Simulation summary

cesium bismuth bromide perovskite by DFT (r2SCAN) => length of lattice vector a 8.035 Å, c-axis lattice parameter 9.935 Å; vs experimental value: a = 7.956, c = 9.841 Å (powder XRD)
SnGa2GeS6 (Fdd2, #43) by vdW-DF2 => length of lattice vector a 7.511 Å, unit-cell edge length b 47.291 Å, c-axis lattice parameter 11.981 Å; vs experimental value: a = 7.229, b = 45.366, c = 11.607 Å (298 K, diffraction, on the paper's own axes)
NiPS3 (C2/m) by HSEsol (remark: in its own antiferromagnetic order) => net spin moment 0.00 μB/atom
zincblende cadmium sulfide by r2SCAN+D4 => V/N 25.1 A^3/atom; vs experimental value: volume 24.81 Å³/atom (diffraction)
Ti5Ge3 (P63/mcm, #193) by revPBE+D3 => formation energy from the elements -0.80 eV atom⁻¹; vs experimental value: formation enthalpy -558.4 kJ/mol, or -0.7234 eV/atom (powder, 298 K, Knudsen effusion mass spectrometry)
cubic rubidium hexabromotellurate by BEEF-vdW => length of lattice vector a 11.198 Å; vs experimental value: a = 10.713 Å (X-ray diffraction)
h-lutetium manganite (P63cm, #185) by r2SCAN0 => length of lattice vector a 6.010 Å, c-axis lattice parameter 11.320 Å; vs experimental value: a = 6.048, c = 11.383 Å (hexagonal, 298 K, synchrotron powder XRD)
chromium monoboride (CrB) (Cmcm, #63) by r2SCAN+rVV10 => V/N 8.2 A^3/atom; vs experimental value: volume 8.50 Å³/atom (diffraction)
orthorhombic cesium lead bromide by r2SCANh => formation energy from the elements -1.52 eV atom⁻¹
potassium telluride (K2Te) (Fm-3m, #225) by HSEsol => calculated VBM–CBM gap 2.93 eV
orthorhombic TiYO3 by DFT (PBE) (remark: the same as without the splitting, since it is a metal in PBE) => NAC-corrected ω_max at Γ 507 cm^-1
chalcopyrite copper indium sulfide (I-42d, #122) by SCAN => formation energy from the elements -0.62 eV atom⁻¹; vs experimental value: formation enthalpy -222 kJ/mol (give or take 0.034, from 902 to 1,110 K, by Knudsen-cell mass spectrometry)